Comparing methods with experiment: lattice constant a

G-phase Ti6Co16Si7: calculated: PBE 11.1 Å | expt.: 11.232 Å (Th6Mn23 type (G phase)); 11.201 Å (Mg6Cu16Si7 type)
Pd5InSe (P4/mmm): calculated: r2SCAN 4.047 Å | expt.: 4.029 Å (powder diffraction); 4.027 Å (powder XRD)
SrCr2As2 (I4/mmm): calculated: PBE 3.926 Å | expt.: 3.918 Å
scheelite-type YAsO4 (I41/a): calculated: r2SCAN 5.005 Å; HSE06 4.99 Å; PBEsol 4.996 Å | expt.: 4.982 Å (single crystal, single-crystal X-ray diffraction)
indium β-alumina (InAl11O17): calculated: r2SCAN 5.597 Å | expt.: 5.599 Å (beta alumina, ideal formula; beta alumina normally has excess cation)
Zr5Ga4 (P63/mcm): calculated: r2SCAN 8.385 Å | expt.: 8.35 Å (Ti5Ga4 type)
B20 RhSi (P213): calculated: r2SCAN 4.686 Å; PBE 4.718 Å | expt.: 4.674 Å (FeSi type); 4.675 Å (FeSi type (B20), X-ray diffraction); 4.686 Å (four-circle X-ray diffraction); 4.68 Å (B20)
O3-NaTiS2 (R-3m): calculated: PBE 3.564 Å; r2SCAN 3.533 Å | expt.: 3.469 Å (diffraction)
B1 BaS: calculated: LDA 6.306 Å; PBE0 6.408 Å; PBEsol 6.343 Å; r2SCAN-L 6.397 Å; PBE 6.429 Å; vdW-DF-cx 6.343 Å; r2SCAN 6.422 Å; SCAN 6.416 Å | expt.: 6.39 Å (rock salt); 6.363 Å (cubic); 6.38 Å (cF8); 6.37 Å (face-centered cubic)
TiCo (Pm-3m): calculated: PBEsol 2.937 Å | expt.: 2.991 Å; 3 Å (cP2); 2.993 Å (B2); 2.988 Å (cubic)
Mg2SiO4 (Fd-3m): calculated: HSE06 8.057 Å; r2SCAN 8.052 Å; PBEsol 8.077 Å; PBE 8.149 Å | expt.: 8.065 Å (powder X-ray diffraction); 8.08 Å (spinel); 8.076 Å (γ (spinel), 300 K, X-ray diffraction); 8.071 Å (ringwoodite)
ordered spinel LiAl5O8: calculated: r2SCAN 7.906 Å | expt.: 7.908 Å (spinel type, ordered); 7.907 Å (cubic primitive, low-temperature form, stable below 1295 C)
RbErO2 (R-3m): calculated: PBEsol 3.442 Å | expt.: 3.45 Å (diffraction)
Nb2CSb MAX phase: calculated: r2SCAN 3.385 Å | expt.: 3.329 Å (powder, X-ray diffraction)
alpha-PbO (P4/nmm): calculated: rVV10 3.564 Å; r2SCAN+rVV10 3.979 Å; PBE+D3(BJ) 4.034 Å; rev-vdW-DF2 4.033 Å; r2SCAN+D3(BJ) 3.992 Å | expt.: 3.975 Å (red, tetragonal, 300 K); 3.976 Å (tetragonal)
skutterudite RhAs3: calculated: HSE06 8.455 Å; PBE 8.565 Å; LAK 8.631 Å; LDA 8.4 Å; r2SCAN 8.499 Å; PBEsol 8.455 Å; PBE0 8.451 Å; revTPSS 8.472 Å | expt.: 8.443 Å; 8.453 Å (CoAs3 type (D02)); 8.451 Å (skutterudite, 298 K); 8.445 Å (skutterudite)